DFT results

r2SCAN run on Cs6O(AsO4)Br in F-43m finished: r2SCAN Eg w/o SOC = 2.40 eV
r2SCAN run on SrCaMgAs2 in Cmc21 finished: r2SCAN Eg w/o SOC = 1.30 eV
r2SCAN run on BaGa2Sb2 in Pnma finished: r2SCAN Eg w/o SOC = 0.25 eV [experiment: band gap 0.35 eV (orthorhombic, approximate)]
r2SCAN run on Ca2ZnSbP in P21/m finished: r2SCAN Eg w/o SOC = 0.63 eV
r2SCAN run on CdTcO4Br in C2/m finished: r2SCAN Eg w/o SOC = 2.10 eV
r2SCAN run on NaZn4As3 in P63/mmc finished: r2SCAN Eg w/o SOC = 0.06 eV
r2SCAN run on CsCeCl5 in C2/c finished: r2SCAN Eg w/o SOC = 1.67 eV
r2SCAN run on C4H16Cl4N2O2Pd in P21/c finished: r2SCAN Eg w/o SOC = 2.20 eV
r2SCAN run on GaPO2S2 in P1 finished: r2SCAN Eg w/o SOC = 3.50 eV
r2SCAN run on C13H14O2S2 in P-1 finished: r2SCAN Eg w/o SOC = 2.54 eV
r2SCAN run on TlAlGeO4 in P31c finished: r2SCAN Eg w/o SOC = 4.39 eV
r2SCAN run on Sr2Ta2O7 in Fd-3m finished: r2SCAN Eg w/o SOC = 2.07 eV [experiment: Sr2Ta2O7 (Cmcm): band gap 4.6 eV]
r2SCAN run on NaInGeSe4 in I-4 finished: r2SCAN Eg w/o SOC = 2.24 eV
r2SCAN run on C4H10BrNO in P21/c finished: r2SCAN Eg w/o SOC = 5.44 eV
r2SCAN run on La3YTe6 in Pnnm finished: r2SCAN Eg w/o SOC = 0.30 eV
r2SCAN run on NaMgBO3 in C2/c finished: r2SCAN Eg w/o SOC = 4.60 eV
r2SCAN run on RbPbScF6 in Imma finished: r2SCAN Eg w/o SOC = 4.59 eV
r2SCAN run on C2H10Li2N2O8S2 in C2/c finished: r2SCAN Eg w/o SOC = 6.58 eV
r2SCAN run on ilmenite AgSbO3 in R-3 finished: r2SCAN Eg w/o SOC = 0.67 eV [experiment: band gap 2.5 eV (ilmenite, ceramic, 300 K, spectroscopic ellipsometry)]
r2SCAN run on Ca2MgCrN4 in Pmn21 finished: r2SCAN Eg w/o SOC = 1.80 eV
r2SCAN run on Li4Ra3As4 in Immm finished: r2SCAN Eg w/o SOC = 0.39 eV
r2SCAN run on CaHf(SO4)3 in R3c finished: r2SCAN Eg w/o SOC = 5.43 eV
r2SCAN run on C7H16N2O in P21212 finished: r2SCAN Eg w/o SOC = 5.33 eV
r2SCAN run on ordered BaTe0.75Se0.25 in Cmmm finished: r2SCAN Eg w/o SOC = 1.97 eV